{"formula": "cubic NbRuCoGa", "sg": "F-43m", "xc": "PET-OMat-S (machine-learned potential)", "mean atomic volume [Å³/atom]": 14}
{"formula": "tetragonal RhCo3Al4", "sg": "P4/mmm", "xc": "PBEsol", "mean atomic volume [Å³/atom]": 12}
{"formula": "CrMoPt6", "sg": "P-6m2", "xc": "r2SCAN-L", "mean atomic volume [Å³/atom]": 15}
{"formula": "CaZnOS", "sg": "P63mc", "xc": "r2SCAN", "mean atomic volume [Å³/atom]": 17}
{"formula": "rhombohedral PtIn2SnO6", "sg": "R3", "xc": "r2SCAN", "mean atomic volume [Å³/atom]": 13}
{"formula": "orthorhombic Os3O6Br5Cl", "sg": "Fmm2", "xc": "r2SCAN+D3(BJ)", "mean atomic volume [Å³/atom]": 20}
{"formula": "monoclinic Cu4Ge2TeSSe4", "sg": "Cm", "xc": "HSE06", "mean atomic volume [Å³/atom]": 22}
{"formula": "trigonal ZrMo2O8 (zirconium(IV) molybdate)", "sg": "P-3m1", "case": "under uniaxial strain of +2% in the [1-100] direction", "xc": "MACE-MPA-0+D3(BJ) (machine-learned potential)", "mean atomic volume [Å³/atom]": 17, "experimental value": "unstrained ZrMo2O8 (C2/c): volume 13.00 Å³/atom (diffraction)"}
{"formula": "monoclinic Pb5CdSn2S8", "sg": "Cm", "xc": "r2SCAN", "mean atomic volume [Å³/atom]": 26}
{"formula": "orthorhombic W2RuAg", "sg": "Pmm2", "case": "4 GPa", "xc": "BEEF-vdW", "mean atomic volume [Å³/atom]": 16}
{"formula": "tetragonal Ca2TeSe", "sg": "P4/mmm", "xc": "LDA", "mean atomic volume [Å³/atom]": 25}
{"formula": "B2 RhAl", "sg": "Pm-3m", "xc": "PBEsol", "mean atomic volume [Å³/atom]": 13}
{"formula": "rhombohedral SrNiF6", "sg": "R-3", "xc": "SCAN+rVV10", "mean atomic volume [Å³/atom]": 13, "experimental value": "SrNiF6 (R-3m): volume 12.02 Å³/atom (diffraction)"}
{"formula": "PbSnHgTe3", "sg": "Imm2", "xc": "r2SCAN", "mean atomic volume [Å³/atom]": 32}
{"formula": "rhombohedral SrBi2TiO6", "sg": "R3", "case": "12 GPa", "xc": "r2SCAN", "mean atomic volume [Å³/atom]": 13}
{"formula": "tetragonal Fe2Rh5Cu", "sg": "I4/mmm", "xc": "MACE-MPA-0 (machine-learned potential)", "mean atomic volume [Å³/atom]": 14}
{"formula": "orthorhombic NbMo", "sg": "Imm2", "xc": "PBEsol", "mean atomic volume [Å³/atom]": 16}
{"formula": "nevskite (bismuth monoselenide)", "xc": "GFN1-xTB (tight binding)", "mean atomic volume [Å³/atom]": 27, "experimental value": "BiSe (Fm-3m): volume 26.87 Å³/atom (diffraction)"}
{"formula": "monoclinic Ta8Nb2Pd", "sg": "C2/m", "case": "under uniaxial strain of +0.8% in the [010] direction", "xc": "SevenNet-0 (machine-learned potential)", "mean atomic volume [Å³/atom]": 18}
{"formula": "trigonal HfVMo2N4", "sg": "P3m1", "case": "biaxial ε∥ = -0.5%, (0001) plane", "xc": "r2SCAN", "mean atomic volume [Å³/atom]": 10}
{"formula": "monoclinic ZnWSe4", "sg": "P2/c", "xc": "PET-OMAD-S (machine-learned potential)", "mean atomic volume [Å³/atom]": 22}
{"formula": "rhombohedral Mn3Fe2Co2", "sg": "R3m", "case": "biaxial ε∥ = +1%, (0001) plane", "xc": "r2SCAN", "mean atomic volume [Å³/atom]": 10}
{"formula": "Cd3ZnS4", "sg": "R-3m", "case": "at 12 GPa", "xc": "MACE-MPA-0 (machine-learned potential)", "mean atomic volume [Å³/atom]": 18}
{"formula": "orthorhombic Ta3B4", "sg": "Immm", "xc": "r2SCAN", "mean atomic volume [Å³/atom]": 10, "experimental value": "volume 10.30 Å³/atom (diffraction)"}
{"formula": "2H-plumbous iodide", "xc": "rev-vdW-DF2", "mean atomic volume [Å³/atom]": 42, "experimental value": "volume 41.79 Å³/atom (diffraction)"}
{"formula": "AgGa", "sg": "Pm-3m", "xc": "PET-OMat-S (machine-learned potential)", "mean atomic volume [Å³/atom]": 18, "experimental value": "volume 15.94 Å³/atom (diffraction)"}
{"formula": "monoclinic SnTaO3", "sg": "C2", "case": "biaxial ε∥ = +1.6%, (100) plane", "xc": "PET-OMat-S (machine-learned potential)", "mean atomic volume [Å³/atom]": 18, "experimental value": "unstrained SnTaO3 (Pm-3m): volume 11.68 Å³/atom (diffraction)"}
{"formula": "orthorhombic La4RuAu3", "sg": "Pmm2", "xc": "HSEsol", "mean atomic volume [Å³/atom]": 26}
{"formula": "rhombohedral Sr3Sc4O9", "sg": "R3", "xc": "HSE06", "mean atomic volume [Å³/atom]": 14}
{"formula": "NaLi2CrF6", "sg": "R-3", "xc": "PBEsol", "mean atomic volume [Å³/atom]": 11}
{"formula": "Co6CdHg2Si3", "sg": "Cmmm", "xc": "PBEsol", "mean atomic volume [Å³/atom]": 12}
{"formula": "trigonal RaSb2O6", "sg": "P-31m", "xc": "HSE06", "mean atomic volume [Å³/atom]": 16}